PbS (P63/mmc) by r2SCAN → volume 32 Å³ per atom [experimental value: PbS (Fm-3m): volume 25.98 Å³/atom (200 K, diffraction)]